trigonal Nb$_{2}$WS$_{4}$Se$_{2}$ (P3m1, #156); r2SCAN+D3(BJ); lattice parameter a: 3.321 Å; cell parameter along the c axis: 19.14 Å; crystal density: 5.957 g cm⁻³; ⟨d$_{NN}$⟩: 2.489 Å; d$_{min}$(W–first shell): 2.534 Å; longest W–neighbour distance in the first coordination sphere: 2.534 Å
rhombohedral Ba$_{3}$SiS$_{4}$O (R3m, #160), pressurized to 1 GPa; HSE06; lattice parameter a: 9.196 Å; cell parameter along the c axis: 10.10 Å; crystal density: 3.936 g cm⁻³; ⟨d$_{NN}$⟩: 2.332 Å; d$_{min}$(S–first shell): 2.122 Å; longest S–neighbour distance in the first coordination sphere: 3.526 Å
C7H3ClN2O2 (P-1), at 4.5 GPa; r2SCAN+D3(BJ); lattice parameter a: 6.731 Å; lattice parameter b: 6.712 Å; cell parameter along the c axis: 7.416 Å; crystal density: 2.019 g cm⁻³; ⟨d$_{NN}$⟩: 1.219 Å; d$_{min}$(H–first shell): 1.076 Å [lab value: C7H3ClN2O2 (P-1): a = 7.226, b = 7.761, c = 7.797 Å (single crystal, 294 K, single-crystal X-ray diffraction, on the paper's own axes)]
monoclinic Hg$_{5}$S$_{3}$Se$_{2}$ (Cm, #8); r2SCAN; lattice parameter a: 14.17 Å; lattice parameter b: 4.271 Å; cell parameter along the c axis: 10.46 Å; crystal density: 7.585 g cm⁻³; ⟨d$_{NN}$⟩: 2.587 Å; conventional-cell β: 119.6 deg
trigonal Ge$_{3}$S$_{2}$Te$_{4}$ (P3m1, #156), pressurized to 3 GPa; r2SCAN+rVV10; lattice parameter a: 3.612 Å; cell parameter along the c axis: 18.63 Å; crystal density: 6.252 g cm⁻³; ⟨d$_{NN}$⟩: 2.639 Å; d$_{min}$(Ge–first shell): 2.468 Å; longest Ge–neighbour distance in the first coordination sphere: 2.777 Å
WNi2Si3 (Pmc21), +0.75% biaxial strain in the (100) plane; r2SCAN; lattice parameter a: 3.409 Å; lattice parameter b: 8.707 Å; cell parameter along the c axis: 5.222 Å; crystal density: 8.260 g cm⁻³; ⟨d$_{NN}$⟩: 2.307 Å; d$_{min}$(W–first shell): 2.499 Å
TiSe2 (P63mc), at 2 GPa; r2SCAN+D3(BJ); lattice parameter a: 3.504 Å; cell parameter along the c axis: 11.90 Å; crystal density: 5.401 g cm⁻³; ⟨d$_{NN}$⟩: 2.532 Å; d$_{min}$(Se–first shell): 2.530 Å; longest Se–neighbour distance in the first coordination sphere: 2.538 Å [lab value: TiSe2 (hexagonal, P-3m1) at ambient pressure: density 5.26 g/cm³]
Fe5Sn (C2/m), spins ferromagnetic; r2SCAN; lattice parameter a: 8.906 Å; lattice parameter b: 4.174 Å; cell parameter along the c axis: 5.203 Å; crystal density: 8.405 g cm⁻³; ⟨d$_{NN}$⟩: 2.504 Å; conventional-cell β: 125.6 deg
rhombohedral KPrS$_{2}$ (potassium praseodymium sulfide) (R-3m, #166); PBEsol; lattice parameter a: 4.126 Å; cell parameter along the c axis: 21.76 Å; crystal density: 3.791 g cm⁻³ [lab value: a = 4.185, c = 21.75 Å (α-NaFeO2 type, X-ray diffraction)]
tetragonal Ti$_{3}$NbCu$_{2}$ intermetallic (P4/mmm, #123); PBEsol; lattice parameter a: 3.158 Å; cell parameter along the c axis: 8.975 Å; crystal density: 6.745 g cm⁻³; ⟨d$_{NN}$⟩: 2.674 Å; d$_{min}$(Ti–first shell): 2.637 Å; longest Ti–neighbour distance in the first coordination sphere: 3.158 Å
rhombohedral Ga (R-3m, #166), -0.75% equibiaxial strain in (0001); r2SCAN; lattice parameter a: 6.944 Å; cell parameter along the c axis: 18.43 Å; crystal density: 5.415 g cm⁻³; ⟨d$_{NN}$⟩: 2.511 Å; d$_{min}$(Ga–first shell): 2.406 Å; longest Ga–neighbour distance in the first coordination sphere: 2.665 Å [lab value: unstrained Ga (orthorhombic, Cmce): density 5.904 g/cm³]
Cu2BiSbS2Cl4 (Amm2); r2SCAN+D3(BJ); lattice parameter a: 8.431 Å; lattice parameter b: 3.921 Å; cell parameter along the c axis: 12.88 Å; crystal density: 5.179 g cm⁻³; ⟨d$_{NN}$⟩: 2.457 Å
trigonal Hf$_{2}$SnSe$_{6}$ (hafnium tin selenide) (P-31m, #162); r2SCAN+D3(BJ); lattice parameter a: 6.545 Å; cell parameter along the c axis: 6.261 Å; crystal density: 6.788 g cm⁻³; ⟨d$_{NN}$⟩: 2.677 Å
trigonal BeCd$_{5}$Te$_{6}$ (beryllium cadmium telluride) (P3m1, #156); HSE06; lattice parameter a: 4.524 Å; cell parameter along the c axis: 22.51 Å; crystal density: 5.564 g cm⁻³; ⟨d$_{NN}$⟩: 2.743 Å
Sb2Se2Te (R-3m), +1% uniaxial strain along [11-20]; HSE06+D3; lattice parameter a: 4.091 Å; cell parameter along the c axis: 29.57 Å; crystal density: 6.111 g cm⁻³; ⟨d$_{NN}$⟩: 2.852 Å; d$_{min}$(Te–first shell): 3.128 Å; longest Te–neighbour distance in the first coordination sphere: 3.131 Å [lab value: unstrained Sb2Se2Te (tetradymite type, R-3m): a = 4.105 Å]
orthorhombic Mg$_{2}$Ge (magnesium germanide) (Pnma, #62), -0.8% equibiaxial strain in (001); r2SCAN; lattice parameter a: 6.989 Å; lattice parameter b: 4.172 Å; cell parameter along the c axis: 8.059 Å; crystal density: 3.427 g cm⁻³; ⟨d$_{NN}$⟩: 2.698 Å; d$_{min}$(Ge–first shell): 2.644 Å [lab value: unstrained Mg2Ge (antifluorite, Fm-3m): density 3099 kg/m³, or 3.099 g/cm³]